Simulation summary

* In3GaSb4Se4Te8 (Pm): PET-OMAD-S (machine-learned potential) (remark: doubtful: it includes the strain energy of another functional's geometry) formation energy from the elements -0.22 eV per atom
* Ag2HgGeSeTe3 (Cm): PET-MAD-S 1.6 (machine-learned potential) formation energy from the elements -0.15 eV per atom
* Ni12AgSn3 (P4/mmm): optB88-vdW (remark: doubtful: it includes the strain energy of another functional's geometry) formation energy from the elements 0.03 eV per atom
* Ag2CrBr6 (R-3): optB88-vdW formation energy from the elements -0.87 eV per atom
* TaBSe (R-3m): PET-OMAD-S (machine-learned potential) (remark: doubtful: it includes the strain energy of another functional's geometry) formation energy from the elements -0.83 eV per atom
* CaTi2Ga4 (I4/mmm): r2SCAN meta-GGA formation energy from the elements -0.49 eV per atom
* BaNiPtP3 (P2_1/c): WC (remark: doubtful: it includes the strain energy of another functional's geometry) formation energy from the elements -0.79 eV per atom
* Ba2Au2SnAs (P-6m2): r2SCAN+SOC (remark: doubtful: it includes the strain energy of another functional's geometry) formation energy from the elements -0.93 eV per atom
* Ca3PdIn3Ge2 (P-62m): GAM (remark: doubtful: it includes the strain energy of another functional's geometry) formation energy from the elements -0.27 eV per atom
* ScPtNiGa (P6_3mc): SOGGA (remark: doubtful: it includes the strain energy of another functional's geometry) formation energy from the elements -0.81 eV per atom
* Y2Ni2Se (R-3m): r2SCAN meta-GGA formation energy from the elements -1.08 eV per atom
* Hf3Zr2ScCoBi2 (Ama2): r2SCAN meta-GGA formation energy from the elements -0.35 eV per atom
* Bi2WO6 (C2/m): DFT-LDA (remark: doubtful: it includes the strain energy of another functional's geometry) formation energy from the elements -2.02 eV per atom [experimental value: Bi2WO6 (Pca21): formation enthalpy = -1441 kJ/mol (oxide-melt solution calorimetry)]
* Nb2VS6 (P-31m): DFT-LDA (remark: doubtful: it includes the strain energy of another functional's geometry) formation energy from the elements -1.11 eV per atom
* WReS4, sheet: DFT-LDA (remark: doubtful: it includes the strain energy of another functional's geometry) formation energy from the elements -0.68 eV per atom
* Ni6CuAl5 (Immm): DFT (PBEsol) formation energy from the elements -0.58 eV per atom
* Zr2NbIn (P4/mmm): HSE06 hybrid DFT (remark: doubtful: it includes the strain energy of another functional's geometry) formation energy from the elements -0.21 eV per atom
* Mg6Cd2Zn4Te3S9 (Pm): DFT (PBEsol) formation energy from the elements -0.87 eV per atom
* Cs2YbCl4 (I4/mmm): DFT (PBEsol) formation energy from the elements -2.31 eV per atom
* RbTl2F7 (Cmmm): HSE06 hybrid DFT formation energy from the elements -2.12 eV per atom
* Zr3RuLiZn (I4/mmm): HSE06 hybrid DFT formation energy from the elements -0.28 eV per atom
* CsBaIrH6 (F-43m): vdW-DF formation energy from the elements -0.62 eV per atom
* Au3In3S3Te2Se (Cm): DFT (PBEsol) formation energy from the elements -0.19 eV per atom
* ZnBi2F12 (P-1), sheet, number of layers: 1: SevenNet-0+D3(BJ) (machine-learned potential) formation energy from the elements -1.89 eV per atom